Computed values

With DFT (r2SCAN), we obtain for LaThB2C2 (P2/m) a volume of 16.1 Å³/atom.

With DFT (r2SCAN), we obtain for MgRhIrSi2 (P4/nmm) a volume of 15.7 Å³/atom.

Calculations on Ge impurity in strained Si(001) under Sb (ε = −3%, Δμ_Sb = −0.12 eV) with DFT (r2SCAN) yield a surface energy of 0.468 J/m², a clearing potential of -0.983 eV, a distance to a phase boundary of 0.86 eV and a segregation energy of -0.0436 eV.

Calculations on BaNiRuAs2 (P4/nmm) with r²SCAN+rVV10 yield an energy of formation of -0.78 eV/atom.

With DFT (r2SCAN), we obtain for AlVMoO7 (P2_1) a density of 3.18 g/cm³, an energy above competing phases of 48 meV/atom and a cohesive energy of 5.87 eV/atom.

With DFT (r2SCAN), we obtain for Ba2IrPt (P-3m1) (remark: the magnetic order is undecided) a net moment of 0.07 μB/atom.

Calculations on Th2Ir2Pb (Cmmm) with DFT-PBEsol yield a calculated band gap of 0.00 eV.

Calculations on the CaAu (001) surface (I4_1/amd) with DFT-PBE yield a work function of 2.70 eV.

Calculations on smithsonite (ZnCO3) with r²SCAN+rVV10 yield a hole self-trapping energy of 0.33 eV and a depth of the self-trapped hole's level of 1.08 eV.

With DFT (r2SCAN), we obtain for CaCu5Sb (P2_1/m) a volume of 16.3 Å³/atom.

With DFT-PBE, we obtain for CuZnTe2 (Pmc2_1) a density of 5.81 g/cm³, a cohesive energy of 2.57 eV/atom and a states at Fermi level of 0.61 per eV per atom.

With DFT (r2SCAN), we obtain for KLiZnO2 (C2/m) a net moment of 0.00 μB/atom.

With r²SCAN+rVV10, we obtain for SrCa7O8 (Fm-3m) a volume of 14.1 Å³/atom.

Calculations on perovskite KMgF3 (Pm-3m) with DFT (r2SCAN) yield a density of 3.19 g/cm³, an energy above competing phases of -24 meV/atom and a cohesive energy of 4.61 eV/atom. When it is measured, the density is 3.151 g/cm³ (perovskite, single crystal, 298 K, bulk density).

Calculations on PbVO3Cl (P21/c) (no spin) with r²SCAN+rVV10 yield a calculated band gap of 1.57 eV. As measured, PbVO3Cl (Pnma) has a band gap of 2.25 eV (powder, diffuse reflectance).

With r²SCAN+rVV10, we obtain for Li3TcO5 (Pc) a density of 3.58 g/cm³, an energy above competing phases of 61 meV/atom and a cohesive energy of 4.75 eV/atom.